CaCd₂O₄Zn (P3m1, No. 156)
functional: MACE-MPA-0 (machine-learned potential)
bulk elastic modulus: 89 GPa

Sn4S2SeTe (C2/m)
functional: MACE-MPA-0 (machine-learned potential)
mean atomic volume: 27.6 Å³ per atom

BiFe₂LaO₆ (R32, No. 155)
functional: GGA-PBEsol
magnetization M: 0.60 Bohr magnetons per atom

GeSb₂SeTe₃, 2D sheet, uniaxially strained by -1% along a shortest lattice vector
functional: GGA-PBE
remark: doubtful: the gap is so narrow that the bands may be inverted
electron effective mass: 0.10 mₑ

β-tellurium trioxide, under an applied pressure of 5 GPa
functional: HSE06@PBE
calculated smallest direct gap: 2.709 eV

Y2ScAlO6 (P4/mmm)
functional: MACE-MPA-0 (machine-learned potential)
modulus of rigidity (Hill average): 104.8 GPa
isotropic Young's modulus in the Voigt–Reuss–Hill (VRH) scheme: 261.3 GPa
elastic tensor component C11: 315.8 GPa
elastic tensor component C12: 125.1 GPa
elastic tensor component C13: 81.94 GPa
elastic tensor component C33: 339.8 GPa

orthorhombic barium titanium oxide, (001) biaxial strain, ε = +1.2%
functional: PET-MAD-S 1.6 (machine-learned potential)
mean atomic volume: 13.3 Å³ per atom
observed: unstrained BaTiO3 (Amm2): volume 12.87 Å³/atom (diffraction)

O₅SbTa (I4mm, No. 107)
functional: LDA+U
calculated VBM–CBM gap: 1.56 eV

epsilon-tantalum mononitride (P6̄2m, No. 189)
functional: r2SCAN meta-GGA
density of states within about 0.2 eV of the Fermi energy: 0.087 states/eV per atom

YInN2 (R-3m)
functional: LDA (VWN)
electron effective mass: 0.19 mₑ

Al₂NP (P3m1, No. 156)
functional: r2SCAN meta-GGA
density of states within about 0.4 eV of the Fermi energy: 0.120 states/eV per atom

Bi₂GaSbTe₆ (Cm, No. 8), (100) biaxial strain, ε = +1.5%
functional: r2SCAN+rVV10
calculated VBM–CBM gap: 0.00 eV